Computed values

## SnZrSe2Te2 (P2/m, No. 10)
DFT-HSE06 results
density of states within about 0.2 eV of the Fermi level: 0.221 states/eV per atom

## CuPd2Ta (P4/mmm, No. 123)
DFT-HSE06 results
density of states within about 0.2 eV of the Fermi level: 0.369 states/eV per atom
mean Fermi velocity: 7.660 10⁵ m/s

## Al2Ir2FeMnTi2 (P-4m2, No. 115)
r²SCAN+rVV10 results
density of states within about 0.2 eV of the Fermi level: 0.541 states/eV per atom
spin polarisation near the Fermi level: 2.18 %
largest spin moment on one atom: 3.589 μB

## Nb2BiS6 (C2/m), -1.5% biaxial strain in the (001) plane, other dimensions held
HSE12s results
density of states within about 0.2 eV of the Fermi level: 0.098 states/eV per atom

## NiAs-type AlAs (P63/mmc)
HSE12s results
density of states within about 0.2 eV of the Fermi level: 0.136 states/eV per atom

## Ga3Co4Fe (R-3m, No. 166), -3% biaxial strain in the (0001) plane, other dimensions held
DFT-r2SCAN results
density of states within about 0.2 eV of the Fermi level: 0.416 states/eV per atom
spin polarisation near the Fermi level: 22.88 %
largest spin moment on one atom: 2.879 μB

## FeZr2Hf4As2 (Amm2, No. 38), -3% uniaxial strain along [010]
r²SCAN+SOC results
density of states within about 0.2 eV of the Fermi level: 0.843 states/eV per atom

## PdCo2CrN (P4/mmm, No. 123), +0.8% uniaxial strain along [001]
DFT-PBEsol results
density of states within about 0.2 eV of the Fermi level: 1.148 states/eV per atom
spin polarisation near the Fermi level: 5.56 %
largest spin moment on one atom: 1.740 μB

## alpha-PdTi
rSCAN results
density of states within about 0.2 eV of the Fermi level: 1.043 states/eV per atom
mean Fermi velocity: 3.234 10⁵ m/s

## Mn3Sn (Fm-3m), -4.5% uniaxial strain along [001]
rVV10 results
remark: not the ground state; doubtful
density of states within about 0.2 eV of the Fermi level: 0.718 states/eV per atom
mean Fermi velocity: 1.945 10⁵ m/s
spin polarisation near the Fermi level: 94.16 %
largest spin moment on one atom: 2.997 μB
magnetocrystalline anisotropy (positive for an easy axis): -0.038 meV/atom
magnetocrystalline anisotropy per volume (positive for an easy axis): -0.442 MJ/m³
experiment: unstrained Mn3Sn (hexagonal, AB-stacked breathing kagome, P63/mmc): ordered moment = 3 μB (for Mn, neutron diffraction)

## SnVTi2 (Cmcm, No. 63)
BLYP results
density of states within about 0.2 eV of the Fermi level: 1.054 states/eV per atom

## CoNiMo2 (P4/mmm, No. 123)
WC results
remark: doubtful
density of states within about 0.2 eV of the Fermi level: 0.912 states/eV per atom
mean Fermi velocity: 3.238 10⁵ m/s

## PtNi2Ti (P4/mmm, No. 123), +3% biaxial strain in the (001) plane
N12 results
remark: doubtful: the average over energy may be far from the value at the Fermi level itself, and can even change the other way
density of states within about 0.2 eV of the Fermi level: 0.799 states/eV per atom

## MoNb2S2Se4 (P3m1, No. 156)
MS-PBEl results
density of states within about 0.2 eV of the Fermi level: 0.560 states/eV per atom

## InFeMn2N (P4/mmm, No. 123)
DFT (LDA) results
density of states within about 0.2 eV of the Fermi level: 0.900 states/eV per atom
spin polarisation near the Fermi level: -17.90 %
largest spin moment on one atom: 1.087 μB

## SnCuAu2 (Fm-3m, No. 225)
PBEsol+SOC results
density of states within about 0.2 eV of the Fermi level: 0.274 states/eV per atom
mean Fermi velocity: 8.752 10⁵ m/s

## Pb2CdSSe2 (I4mm), -0.8% biaxial strain in the (001) plane
DFT-PBEsol results
density of states within about 0.2 eV of the Fermi level: 0.070 states/eV per atom
energy relative to the unstrained cell: 1.572 meV/atom
mean in-plane stress, positive in tension: -1.117 GPa

## Al3CoNi2 (Cmmm, No. 65)
DFT-PBEsol results
density of states within about 0.2 eV of the Fermi level: 0.581 states/eV per atom

## V2NdBaO5 (P4/mmm, No. 123), on the lattice of BaNdMn2O5
DFT-r2SCAN results
remark: doubtful: the cell isn't fully relaxed
density of states within about 0.2 eV of the Fermi level: 0.632 states/eV per atom
spin polarisation near the Fermi level: 86.96 %
largest spin moment on one atom: 2.877 μB

## C40 tantalum disilicide (P6422, No. 181), -1.5% biaxial strain in the (0001) plane
DFT-PBEsol results
density of states within about 0.2 eV of the Fermi level: 0.392 states/eV per atom
energy relative to the unstrained cell: 9.551 meV/atom
mean in-plane stress, positive in tension: -7.109 GPa

## FeHfCa2O6 (Fm-3m, No. 225)
PBEsol+SOC results
density of states within about 0.2 eV of the Fermi level: 0.340 states/eV per atom
largest spin moment on one atom: 1.651 μB
largest orbital moment on one atom, in size: 0.054 μB

## In4AgTa5 (P4/mmm, No. 123)
DFT-r2SCAN results
density of states within about 0.2 eV of the Fermi level: 0.532 states/eV per atom

## AlGaTl3Sb5 (Imm2, No. 44), +0.8% biaxial strain in the (010) plane
DFT-PBEsol results
density of states within about 0.2 eV of the Fermi level: 0.077 states/eV per atom
energy relative to the unstrained cell: 0.915 meV/atom
mean in-plane stress, positive in tension: 0.570 GPa

## Ni2RhAl5 (P2)
DFT-r2SCAN results
density of states within about 0.2 eV of the Fermi level: 0.316 states/eV per atom

## Sn2Te (P63/mmc, No. 194)
DFT-HSE06 results
remark: doubtful
density of states within about 0.2 eV of the Fermi level: 0.504 states/eV per atom

## MoZnO3 (R3c, No. 161)
mTASK results
density of states within about 0.2 eV of the Fermi level: 0.491 states/eV per atom

## RaVSeO6 (P312), at 6 GPa
DFT-PBEsol results
density of states within about 0.2 eV of the Fermi level: 0.210 states/eV per atom

## Sn2TiS2Te2Se2 (C2/m, No. 12), -3% biaxial strain in the (100) plane
MS1 results
density of states within about 0.2 eV of the Fermi level: 0.254 states/eV per atom

## TaW4Cr4 (I4/mmm), at 3 GPa
DFT-r2SCAN results
density of states within about 0.2 eV of the Fermi level: 0.493 states/eV per atom

## GaAu2RuSc4 (R-3m, No. 166)
SG4 results
density of states within about 0.2 eV of the Fermi level: 0.633 states/eV per atom

## Nb2PtSe6 (C2/m, No. 12), at 2 GPa
r²SCAN+rVV10 results
density of states within about 0.2 eV of the Fermi level: 0.177 states/eV per atom

## tungsten hemiboride (I4/mcm, No. 140), +5.4% shear strain between [001] and [100]
DFT-PBEsol results
density of states within about 0.2 eV of the Fermi level: 0.544 states/eV per atom
energy relative to the unstrained cell: 17.93 meV/atom
shear stress: 8.834 GPa